DFT results

(110) CsCl-type TaW surface / r2SCAN / γ_surf: 3.1 J/m^2
CdI2-type SiS2 (P-3m1) / r²SCAN+rVV10 / formation energy: -0.7 eV/atom [experimental value: SiS2 (Ibam): formation enthalpy -250.6 kJ/mol (298 K)]
Cu2InAlSe2S2 (C2) / HSE06 / calculated minimum direct band gap: 1.79 eV / volumetric mass density: 4.70 g/cm^3 / decomposition energy (negative if stable): 43 meV/atom
Cs2Na2B10O17 (#15) / HSE06 / calculated minimum direct band gap: 6.49 eV
GaAl3N4 (#31) / r2SCAN / calculated minimum direct band gap: 4.18 eV [experimental value: Al0.75Ga0.25N (alloy, wurtzite, P63mc): band gap 5.25 eV (film, 300 K, deep-UV photoluminescence)]
Ba2Cu7(AsO4)6 (#2) / Boltzmann equation in r²SCAN+U / off-diagonal share of the phonon thermal conductivity at 300 K in an r2SCAN+U BTE calculation: 23.24 % / mean phonon Γ/ω (r2SCAN+U, 300 K): 2.7 %
HfSi2O6 (#15) / HSE06 / magnetization M: 0.0 μ_B/atom
Sc3AlO6 (#36), temperature: 300 / PBEsol / phonon thermal conductivity κ_ph in the best heat-conducting direction at 300 K (Boltzmann transport, PBEsol functional): 5.61 W/(m K) / average lattice thermal conductivity of the isotopically pure crystal at 300 K (BTE, PBEsol): 4.57 W/(m K) / four-phonon scattering fraction for heat-carrying phonons at 300 K (BTE, PBEsol): 8.9 % / MFP above which phonons contribute half of κ_L at 300 K from the Boltzmann transport equation with PBEsol: 18.0 nm / PBEsol lattice thermal conductivity κ_a at T = 300 K from the Peierls–Boltzmann equation: 4.65 W/(m K) / PBEsol phonon thermal conductivity in the b direction at 300 K from Boltzmann transport theory: 3.44 W/(m K)
KHgP3O9 (#19) / r²SCANh, of the electrons alone, at long wavelengths / birefringence Δn: 0.020 / refractive index n: 1.612
CaY2O4 (#62) / PBE0 (remark: without LO-TO splitting) / top zone-centre optical mode: 658 cm^-1
Zr2Pd3Cu (#99) / r2SCAN / minimum over directions of the phonon-limited resistivity ρ at 300 K (r2SCAN, with SOC correction if any): 9.83 μΩ cm
Sc2TiO5 (#36) / r²SCAN+U+rVV10 / maximum directional κ_L at 300 K from the r2SCAN+U phonon Boltzmann transport equation: 10.05 W/(m K) / increase in lattice thermal conductivity on full isotopic purification at 300 K (dispersion-corrected r2SCAN+U): 0.15 %
Ca3GeN3 (#148) / r2SCAN / magnetization M: 0.0 μ_B/atom
Au2SiF8 (#2) / r²SCAN+rVV10 / volume per atom: 13 Å³/atom
Ag4(SeO4)Te (#198) / r2SCAN / magnetization M: 0.0 μ_B/atom
gallium(III) telluride (Ga2Te3) (#9) / an optimally tuned hybrid (PBE-based, with a spin-orbit correction) / calculated E_g^dir − E_g (optimally tuned hybrid): 0.21 eV
FePt5 (#65) / r²SCAN, Reuss's bound at 300 K / Reuss bulk modulus K_R at 300 K (r2SCAN): 242.2 GPa
Sc3InN2 (#194) / isotropic Eliashberg theory in r²SCAN / isotropic Migdal–Eliashberg critical temperature: 0.0 K
Cu2CdSiTe3S (#8) / r²SCANh / calculated band gap: 1.3 eV
(041) ThCo2Ni3 surface (#65) / r2SCAN / γ_surf: 2.1 J/m^2
D019 Mn3Ga (P63/mmc) / r²SCAN, from the optical spectrum / conduction-electron plasma energy: 2.79 eV
WRh6Sn (#123) / r2SCAN / volume per atom: 15 Å³/atom
B2 ScIr / r2SCAN / magnetization M: 0.0 μ_B/atom
CuTaO3 (#167), temperature: 300 / Boltzmann equation in r²SCAN / isotropic average of the lattice thermal conductivity at 300 K at the r2SCAN level: 4.32 W/(m K) / lattice thermal conductivity along the least conductive direction at 300 K (BTE, r2SCAN): 4.12 W/(m K) / anisotropy factor κ_lat(max)/κ_lat(min) at T = 300 K from the BTE with the r2SCAN meta-GGA: 1.14 / mean fractional phonon linewidth ⟨Γ/ω⟩ at T = 300 K from r²SCAN: 5.0 % / Wigner coherence term as a fraction of the total lattice thermal conductivity at 300 K (r2SCAN, Boltzmann transport): 14.01 %